DFT results

| Compound | Symmetry | Functional | Volume [Å³ per atom] | measured |
|---|---|---|---|---|
| Ag2PdO2 | Immm | optB88-vdW | 13.9 | volume 13.56 Å³/atom (diffraction) |
| Tl2BiP2S7 | C2/c | vdW-DF2 | 29.1 | volume 25.30 Å³/atom (175 K, diffraction) |
| BeAlSiO4(OH) | No. 14 | r²SCAN+D3 | 8.6 | volume 8.67 Å³/atom (diffraction) |
| SrTa2O6 | Pnma | PBEsol | 13.1 | volume 13.12 Å³/atom (diffraction) |
| Mo2C | No. 60 | optB88-vdW | 12.6 | - |
| Ba6Al4(B6O13)(B6O14)(BO3)2 | No. 2 | optB88-vdW | 12.6 | volume 12.44 Å³/atom (290 K, diffraction) |
| D022 TaPd3 | I4/mmm | r²SCAN+D4 | 15.1 | volume 15.01 Å³/atom (diffraction) |
| D022 TaAl3 | I4/mmm | r²SCAN-L | 15.6 | volume 15.75 Å³/atom (293 K, diffraction) |